Computed values

| formula | space group | case | expt. | theory | result |
|---|---|---|---|---|---|
| B20 FeGe | P213 | - | - | vdW-DF-cx | formation enthalpy -0.17 eV atom⁻¹ |
| B1 BrLi | - | structure from r2SCAN relaxation | band gap = 7.6 eV | QSGW with the vertex | computed min. direct gap 7.89 eV |
| rutile MgF2 | P42/mnm | - | band gap = 12.0 eV | r2SCAN0 | computed min. direct gap 10.97 eV |
| TmFeO3 | Pnma | - | - | PBE0 | static dielectric constant ε_0 26.0 |
| LaVO4 | P21/c | - | b = 7.283 Å (powder XRD at ambient pressure, on the paper's own axes) | PBE+D3 | lattice parameter along the a axis 6.716 Å; lattice parameter b 7.285 Å; length of lattice vector c 8.392 Å; beta 125.73 ° |
| trigonal Ba5O15Ta4 | P-3m1 | - | - | r²SCAN | formation enthalpy -3.31 eV atom⁻¹ |
| OsSe2 | Pa-3 | - | volume = 17.52 Å³/atom (diffraction) | PBE0 | mean atomic volume 17.5 Å3/atom |
| LaRu4P12 | Im-3 | - | bulk modulus = 172 GPa (powder, high-pressure synchrotron XRD) | r2SCAN0 | bulk modulus B 191 GPa |